First-principles data

Task: estimate the optPBE-vdW result for AuSbO2 (P63/mmc).
Answer: V/N 17.9 Å³ per atom

Task: estimate the SevenNet-l3i5 (machine-learned potential) result for SrSi4O9 (P-6c2).
Answer: V/N 12.2 Å³ per atom

Task: estimate the LDA result for Ba2TiSnS6 (P4mm) (-0.8% biaxial strain in the (001) plane) (remark: doubtful: it relaxed to a cell whose proportions differ from the given one's by over 8%).
Answer: V/N 23.3 Å³ per atom

Task: estimate the GGA-PBEsol result for TiNb4N5 (C2/m) (at a pressure of 12 GPa).
Answer: V/N 9.9 Å³ per atom

Task: estimate the r²SCAN result for Ru3Te2 (R32).
Answer: V/N 19.6 Å³ per atom

Q: What does PET-OMat-S (machine-learned potential) give for Ta2B (I4/mcm) ([100] axis strained uniaxially by +1.5%)?
A: The V/N is 13.9 Å³ per atom.
Measurements on unstrained Ta2B (I4/mcm) find a volume of 13.56 Å³/atom (diffraction).

Task: estimate the GGA-PBEsol result for CdZnO2 (P3m1) ([1-100] axis strained uniaxially by +0.5%).
Answer: V/N 14.0 Å³ per atom

Q: What does GGA-PBEsol give for LaGaH6 (R-3m)?
A: The V/N is 9.0 Å³ per atom.

Q: What does GGA-PBEsol give for Ba2CoCuN2 (Pmmm)?
A: The V/N is 18.3 Å³ per atom.

Q: What does GGA-PBEsol give for Sc2MnCuGa4 (Amm2)?
A: The V/N is 15.8 Å³ per atom.

Task: estimate the rev-vdW-DF2 result for MoSn3S7Te (P3m1).
Answer: V/N 22.6 Å³ per atom

Q: What does r2SCAN+D3(BJ)-ATM give for C26H12F2N2O4 (P21/c) (at a pressure of 1 GPa) (remark: doubtful: the cell isn't fully relaxed)?
A: The V/N is 9.5 Å³ per atom.
In the lab, C26H12F2N2O4 (P21/c) at ambient pressure shows a volume of 10.64 Å³/atom (295 K, diffraction).